## LiAlTe2 (I-42d)
PET-OMAD-S (machine-learned potential) results
bulk modulus: 29 GPa

## ordered Ga0.5Al0.5P (P-4m2)
GFN1-xTB (tight binding) results
bulk modulus: 70 GPa

## CuAu-type BiNa
r2SCAN results
bulk modulus: 33 GPa

## AlCuPt2 (P3m1)
PET-OMat-S (machine-learned potential) results
bulk modulus: 173 GPa

## antifluorite Mg2Sn (Fm-3m), at 0.5 GPa
PET-OMAD-S (machine-learned potential) results
bulk modulus: 46 GPa
experiment: Mg2Sn (Fm-3m) at ambient pressure: bulk modulus 41 GPa

## ordered ZnS0.5Te0.5 (R3m)
PBEsol results
bulk modulus: 61 GPa

## Ta2Nb (P-3m1)
r2SCAN results
bulk modulus: 194 GPa

## zinc-blende BeS (F-43m)
PBE results
bulk modulus: 93 GPa
experiment: bulk modulus 105 GPa

## PbF2 (Fm-3m)
PBE results
bulk modulus: 67 GPa
experiment: bulk modulus 64 GPa (neutron diffraction under pressure)

## CaF2-type Ga2Pt
PBEsol results
bulk modulus: 129 GPa

## Ga2PAs (P3m1)
PBEsol results
bulk modulus: 76 GPa

## RuNbWTa (F-43m)
r2SCAN results
bulk modulus: 257 GPa

## alpha-CsCl
PBE results
bulk modulus: 14 GPa
experiment: bulk modulus 18.2 GPa (295 K, average of room-temperature measurements in Landolt-Börnstein)

## Sr4Se3O (Pm-3m)
PBEsol results
bulk modulus: 50 GPa

## CaCu5-type Cu5Sr
PBEsol results
bulk modulus: 94 GPa

## NbMo5Pt2 (P-4m2)
PET-OMat-S (machine-learned potential) results
bulk modulus: 239 GPa